| formula | symmetry | theory | result | lab value |
|---|---|---|---|---|
| SnNiMgO4 | No. 74 | r2SCAN+U | largest spin moment within a sphere 1.70 μB; best other order less best altermagnet -9.5 meV per magnetic atom | - |
| YBi2FeO6 | R3 | r2SCAN+U | largest spin moment within a sphere 3.99 μB | - |
| Cr2Nb4Si5 | No. 72 | r2SCAN meta-GGA | largest spin moment within a sphere 2.05 μB; best other order less best altermagnet -60 meV per magnetic atom | - |
| YMnF5 | C2/c | r2SCAN+U | largest spin moment within a sphere 4.21 μB; mean spin splitting in the top 1 eV of filled states 0.003 eV; mean spin splitting in the bottom 1 eV of empty states 0.019 eV | - |
| Na4NiPd3O8 | C2/m | r2SCAN+U | largest spin moment within a sphere 1.68 μB | - |
| Al2FeZr6 | No. 189 | r2SCAN meta-GGA | largest spin moment within a sphere 1.46 μB | - |
| MoAg2TlBr8 | No. 2 | r2SCAN+U+rVV10 | largest spin moment within a sphere 2.30 μB | - |
| Zn4MnTe4Se | I-4 | r2SCAN+rVV10 | largest spin moment within a sphere 4.34 μB | - |
| Mn6O5F7 | No. 1 | r2SCAN+U | largest spin moment within a sphere 4.06 μB | - |
| RuYBa2O6 | No. 225 | r2SCAN meta-GGA | largest spin moment within a sphere 1.57 μB | ordered moment = 2.05 μB (powder, for Ru, 1.8 K, polarised neutron scattering) |
| Sn6Mn6Hf | No. 191 | r2SCAN meta-GGA | largest spin moment within a sphere 3.59 μB; best other order less best altermagnet -131 meV per magnetic atom | ordered moment = 2.18 μB (for Mn, at 2 K, by neutron diffraction) |
| HgCaF5 | No. 15 | r2SCAN meta-GGA | largest spin moment within a sphere 0.33 μB; best other order less best altermagnet -8.4 meV per magnetic atom | - |
| Rb3Y2PaS6 | C2/m | r2SCAN+rVV10 | largest spin moment within a sphere 1.05 μB | - |
| ZnCu4Ni3 | No. 12 | r2SCAN meta-GGA | largest spin moment within a sphere 0.39 μB | - |
| Ti2Si | No. 62 | r2SCAN meta-GGA | largest spin moment within a sphere 0.39 μB; mean spin splitting in the top 1 eV of filled states 0.036 eV; mean spin splitting in the bottom 1 eV of empty states 0.045 eV; best other order less best altermagnet -0.4 meV per magnetic atom | - |
| OsAg2NaBr8 | No. 10 | r2SCAN+rVV10 | largest spin moment within a sphere 1.32 μB | - |
| FeZn2TeO6 | No. 1 | r2SCAN+U | largest spin moment within a sphere 3.42 μB | - |
| MoTl2Cl6 | No. 139 | r2SCAN+U+rVV10 | largest spin moment within a sphere 1.42 μB | - |
| Co2CuCaF8 | No. 65 | r2SCAN+U | largest spin moment within a sphere 2.63 μB | - |
| AlMn4SiC2 | No. 187 | r2SCAN meta-GGA | largest spin moment within a sphere 2.20 μB; mean spin splitting in the top 1 eV of filled states 0.024 eV; mean spin splitting in the bottom 1 eV of empty states 0.018 eV; largest spin polarisation of a current 0.0 %; best other order less best altermagnet 9.3 meV per magnetic atom | - |
| In4NiCoSc2 | No. 38 | r2SCAN meta-GGA | largest spin moment within a sphere 1.00 μB | - |
| CuNiTi2 | No. 25 | r2SCAN meta-GGA | largest spin moment within a sphere 0.36 μB | - |
| NaRuO2F2 | P21/c | r2SCAN meta-GGA | largest spin moment within a sphere 1.14 μB; mean spin splitting in the top 1 eV of filled states 0.043 eV; mean spin splitting in the bottom 1 eV of empty states 0.024 eV; best other order less best altermagnet 0.0 meV per magnetic atom | - |
| Fe3ZrGe2 | No. 194 | r2SCAN meta-GGA | largest spin moment within a sphere 2.82 μB; mean spin splitting in the top 1 eV of filled states 0.053 eV; mean spin splitting in the bottom 1 eV of empty states 0.068 eV; largest spin polarisation of a current 0.0 %; best other order less best altermagnet 24 meV per magnetic atom | - |